Computed values

NiPt2Fe (P4/mmm) by PET-OMat-S (machine-learned potential) -> cell volume per atom 13.2 A^3/atom
ZrHfGe2O8 (P422), -2.4% biaxial strain in the (001) plane by DFT-PBEsol -> cell volume per atom 9.8 A^3/atom
VZrBa2S6 (P-3m1), -0.75% biaxial strain in the (11-20) plane by CHGNet 0.3.0 (machine-learned potential) -> cell volume per atom 24.8 A^3/atom
Cd2MgS3 (P3m1), +3.6% biaxial strain in the (0001) plane by PET-OMat-S (machine-learned potential) -> cell volume per atom 26.2 A^3/atom
PtPdGeSi (Pmn2_1) by DFT-PBE -> cell volume per atom 16.0 A^3/atom
PbOSe (P2_13) by optB88-vdW -> cell volume per atom 20.3 A^3/atom
TaAs (P-6m2) by PET-OMAD-S (machine-learned potential) -> cell volume per atom 17.1 A^3/atom
TiSnS4 (Cm) by r²SCAN+D3(BJ) -> cell volume per atom 21.4 A^3/atom
LaNiO3 (Pm-3m), at 3 GPa by DFT-PBEsol -> cell volume per atom 10.7 A^3/atom; vs lab value: LaNiO3 (R-3c) at ambient pressure: volume 11.25 Å³/atom (diffraction)
Ti3Zr3C2N4 (Cm), +2% uniaxial strain along [010] by DFT-PBEsol -> cell volume per atom 11.0 A^3/atom
Sc2MnIr5B2 (P4/mbm) by DFT-PBE -> cell volume per atom 13.6 A^3/atom
HgPbSSe (Pmm2) by DFT-PBEsol -> cell volume per atom 25.2 A^3/atom
FeMn2AuO4 (Pmmm) by MACE-MPA-0 (machine-learned potential) -> cell volume per atom 12.0 A^3/atom
cubic strontium titanate (Pm-3m) by DFT-PBEsol -> cell volume per atom 11.8 A^3/atom; vs lab value: volume 11.91 Å³/atom (diffraction)
W3TaS8 (Cm), -2% biaxial strain in the (100) plane by DFT (LDA) -> cell volume per atom 16.4 A^3/atom
hafnium titanate (I-4m2), at 6 GPa by PET-OMAD-S (machine-learned potential) -> cell volume per atom 12.2 A^3/atom
tetragonal Ni3Ta, at 6 GPa by DFT-PBE -> cell volume per atom 12.1 A^3/atom; vs lab value: Ni3Ta (I4/mmm) at ambient pressure: volume 12.26 Å³/atom (diffraction)
Ti2Li3SbO6 (C2/m) by MACE-MPA-0 (machine-learned potential) (remark: doubtful: it relaxed to a cell whose proportions differ from the given one's by over 8%) -> cell volume per atom 10.3 A^3/atom
Nb3TaCN3 (Pmm2) by DFT (r2SCAN) -> cell volume per atom 10.9 A^3/atom
TaRuBa2O6 (Fm-3m) by SevenNet-l3i5 (machine-learned potential) -> cell volume per atom 13.8 A^3/atom
CuSe (Cmcm), -0.8% biaxial strain in the (001) plane by DFT-PBEsol -> cell volume per atom 18.7 A^3/atom; vs lab value: unstrained CuSe (P63/mmc): volume 19.31 Å³/atom (diffraction)
Al3Ga2InSb6 (P31m), -2.4% uniaxial strain along [0001] by DFT-PBE -> cell volume per atom 30.4 A^3/atom
AgTaO3 (Pm-3m) by MACE-MPA-0 (machine-learned potential) -> cell volume per atom 12.9 A^3/atom; vs lab value: AgTaO3 (R3c): volume 12.10 Å³/atom (diffraction)
B3PAsSb (Cm) by DFT-PBEsol -> cell volume per atom 14.1 A^3/atom